Simulation summary

At the r²SCAN+rVV10 level, Cs₂AgTaS₄ (space group Fddd) shows an enthalpy of formation of -1.25 eV/atom. At the rev-vdW-DF2 level, Pt₂B (space group P6₃/mmc) shows an enthalpy of formation of -0.17 eV/atom. At the r²SCAN+rVV10 level, pseudowollastonite-type SrGeO3 (space group C2/c) shows an enthalpy of formation of -2.56 eV/atom. At the r2SCAN meta-GGA level, Sc₂CoAl₄Si₂ (space group I4/mmm) shows an enthalpy of formation of -0.58 eV/atom. At the r2SCAN meta-GGA level, ThCu2In (space group Fm-3m) shows an enthalpy of formation of -0.27 eV/atom. At the r2SCAN meta-GGA level, Sc₆CoTe₂ (space group P6̄2m) shows an enthalpy of formation of -0.69 eV/atom. According to r2SCAN meta-GGA, MgB₂O₄ (space group P2₁/c) has an enthalpy of formation of -2.72 eV/atom. According to DFT (PBEsol), Ba3Mo2O7 (space group I4/mmm) has an enthalpy of formation of -2.54 eV/atom. At the r2SCAN meta-GGA level, Co₄Be₃B (space group P4/mmm) shows an enthalpy of formation of -0.19 eV/atom. At the r²SCAN+U level, BiMnAlO₅ (space group Pbam) shows an enthalpy of formation of -2.20 eV/atom. According to r2SCAN meta-GGA, SrCaCoN2 (space group C2/m) has an enthalpy of formation of -0.69 eV/atom. At the r2SCAN meta-GGA level, HfMn₂ (space group P6₃/mmc) shows an enthalpy of formation of -0.19 eV/atom. Experimentally, HfMn2 (P63/mmc) has a formation enthalpy of -60.9 kJ/mol (powder, high-temperature direct synthesis calorimetry). According to r2SCAN meta-GGA, Co2CuGe2 (space group Pmma) has an enthalpy of formation of -0.06 eV/atom. At the r²SCAN+rVV10 level, AgInS2 (space group Pna21) shows an enthalpy of formation of -0.55 eV/atom. At the r2SCAN meta-GGA level, Cs₂KTa(O₂)₄ (space group I4̄2m) shows an enthalpy of formation of -1.55 eV/atom. According to r2SCAN meta-GGA, ordered Ge₀.₁₂₅Si₀.₈₇₅ (space group R3̄m) has an enthalpy of formation of 0.00 eV/atom. According to rev-vdW-DF2, InSbTe₃ (space group R3m) has an enthalpy of formation of -0.15 eV/atom. According to r2SCAN meta-GGA, pyrite-type CdSe₂ has an enthalpy of formation of -0.47 eV/atom. At the r2SCAN meta-GGA level, SrZnPF (space group P4/nmm) shows an enthalpy of formation of -2.13 eV/atom. At the DFT (PBEsol) level, Sr₃Zn₄Al₂ (space group C2/m) shows an enthalpy of formation of -0.21 eV/atom. At the r²SCAN+rVV10 level, AgIn3P2Se2 (space group P-4m2) shows an enthalpy of formation of -0.42 eV/atom. According to r²SCAN+rVV10, LiPdSn (space group P4/nmm) has an enthalpy of formation of -0.46 eV/atom. At the r²SCAN+rVV10 level, SiTeS (space group C2/m) shows an enthalpy of formation of -0.38 eV/atom. At the r2SCAN meta-GGA level, Hf₃InO (space group Cmcm) shows an enthalpy of formation of -1.18 eV/atom.